Calculated properties

* Au3AgPd2Cr2 in Fmmm, #69: r2SCAN+rVV10 theoretical band gap Eg 0.0 eV
* Cu3AgCo in R3m, #160, -1% (0001) biaxial strain: r²SCAN theoretical band gap Eg 0.0 eV
* Ir2Ru4Ti3Hf3 in P4/mmm, #123: r²SCAN density of states within about 0.4 eV of the Fermi energy 0.672 states/eV per atom
* Cd4Mg2Se5S in P1, #1, at the lattice parameters of Mg2Hg4Se5S: r²SCAN orientationally averaged effective hole mass (harmonic average) 0.373 m_e
* LiNbO3-type MnTiO3: r²SCAN maximum site-projected spin moment 4.431 μB; vs measured: ordered moment 3.9 μB (for Mn, 2 K, neutron diffraction)
* Ni6Ga2Al in C2/m: r²SCAN mean bond length between the Ni site and its 14 nearest neighbours 2.633 Å
* Ca2Ta2O7 in Fd-3m, -1% biaxial strain in the (001) plane: PBEsol volume 13 Å³/atom; vs measured: unstrained Ca2Ta2O7 (Fd-3m): volume 12.67 Å³/atom (diffraction)
* Au3Ni4In2 in C2/m, +1% biaxial strain in the (001) plane: PBEsol theoretical band gap Eg 0.0 eV
* ZnMgS2 in Pm, #6: PBEsol ΔE relative to the Cm configuration 3.470 meV/atom
* FeIn2S4 in I-4, -1% biaxial strain in the (110) plane: PBEsol density of states within about 0.2 eV of the Fermi energy 0.521 states/eV per atom, spin polarisation of the electronic states near the Fermi level -99.99 %, maximum site-projected spin moment 3.166 μB, energy difference ΔE with respect to the unstrained lattice 1.144 meV/atom, average in-plane stress (tensile positive) -0.732 GPa
* NbMoTi2O8 in C222, -4.5% biaxial strain in the (001) plane: MS2 spin polarisation of the electronic states near the Fermi level 69.13 %, maximum site-projected spin moment 2.090 μB
* Au2LiF6 in P321, #150, at the lattice parameters of LiCu2F6: PBEsol density of states within about 0.2 eV of the Fermi energy 0.381 states/eV per atom